rock salt CoO in No. 225 by r2SCANh → computed minimum direct band gap 3.22 eV, ρ<sub>calc</sub> 6.56 g/cc; vs experiment: density 6.45 g/cm³ (cubic, 298 K)
ThBeF<sub>6</sub> in No. 82 by PBE0 → computed minimum direct band gap 9.91 eV, ρ<sub>calc</sub> 4.74 g/cc
KAu3S2 in R-3m by HSEsol → computed minimum direct band gap 3.71 eV, computed band-gap energy (incl. SOC) 3.62 eV, ρ<sub>calc</sub> 6.48 g/cc
BaCd2TlSb3 in Imm2 by HSE06 → computed minimum direct band gap 0.59 eV
BiCaRb in No. 129 by HSE06 → computed minimum direct band gap 1.63 eV
CuLiO<sub>2</sub> in No. 59 by r²SCAN → computed minimum direct band gap 0.47 eV
Sc<sub>2</sub>RbSbS<sub>5</sub> in No. 12 by HSE06 → computed minimum direct band gap 2.15 eV
TaTlS<sub>3</sub> in No. 186 by HSE06 → computed minimum direct band gap 0.54 eV; vs experiment: TaTlS3 (Pnma): optical gap 0.78 eV (at an unstated temperature)
Au<sub>4</sub>Br<sub>3</sub>Cl in No. 44 by HSE06 → computed minimum direct band gap 2.55 eV
MnB2O4 in P21 by r2SCAN+U → computed minimum direct band gap 4.69 eV
Be<sub>2</sub>SiO<sub>4</sub> in No. 58 by HSE06 → computed minimum direct band gap 7.84 eV; vs experiment: Be2SiO4 (R-3): band gap 8.5 eV (single crystal, 300 K, estimate from VUV reflection and luminescence excitation spectra)
NaZnAs in P4/nmm by HSE06 → computed minimum direct band gap 1.15 eV, ρ<sub>calc</sub> 4.40 g/cc
(C<sub>2</sub>H<sub>8</sub>N)<sub>2</sub>(Br<sub>2</sub>)Br<sub>2</sub> in No. 2 by r2SCAN+rVV10 → computed minimum direct band gap 2.43 eV
LiBO<sub>2</sub> in No. 36 by r2SCANh → computed minimum direct band gap 6.74 eV, ρ<sub>calc</sub> 2.18 g/cc, energy above the lowest-energy combination of other phases 26 meV per atom; vs experiment: LiBO2 (P21/c): optical gap 7.56 eV (vacuum-UV transmission cutoff); LiBO2 (phase not stated): density 2.18 g/cm³ (298 K, monoclinic)
AgInS2 in R32 by PBE → computed minimum direct band gap 0.22 eV; vs experiment: AgInS2 (chalcopyrite, I-42d): band gap 1.9 eV
RaTe in No. 221 by HSEsol → computed minimum direct band gap 1.71 eV, computed band-gap energy (incl. SOC) 1.53 eV, ρ<sub>calc</sub> 7.55 g/cc, energy above the lowest-energy combination of other phases 108 meV per atom